Simulation summary

Crystal & Space group & Case & Functional & V/N [Å³ per atom] & measured \\
\hline
FeIr$_{3}$ & P4/mmm, #123 & ε$_{biax}$ = +1.5% in the (001) plane & DFT-PBEsol & 13.6 & - \\
γ''-NbNi$_{3}$ & I4/mmm, #139 & - & DFT-PBEsol & 11.9 & volume = 12.14 Å³/atom (diffraction) \\
MnIn & P6/mmm, #191 & under uniaxial strain of +2% in the [11$\bar{2}$0] direction & DFT (r2SCAN) & 21.6 & - \\
Y$_{2}$Zn$_{2}$AsSbO$_{2}$ & P4mm, #99 & - & DFT-PBEsol & 17.8 & - \\